formula  symmetry  functional  result  expt.
CaLaTiMoO6  Pc  r2SCAN  net magnetization 0.00 μB/atom  -
Na2CO3 (disodium carbonate)  Pmmn  PBE  volume 13.0 Å³/atom  Na2CO3 (C2/m): volume = 11.52 Å³/atom (diffraction)